compound, space group, case, method, magnetic moment [μB/atom], measured
cubic perovskite rubidium nickel fluoride, -, with the lattice vectors of KNiF3, r2SCAN meta-GGA, 0.00, "RbNiF3 (P63/mmc): net moment 0.151 μB/atom (at 4.2 K, from the saturation magnetisation, on a single crystal)"
ordered FeSn0.25Ge1.75, "Amm2, #38", "(100) biaxial strain, ε = +1%", DFT (PBEsol), 0.40, -
MgV2C4O12, "C2, #5", -, r2SCAN meta-GGA, 0.21, -
HfVO4, "Pc, #7", ferromagnetic, DFT (PBEsol), 0.17, -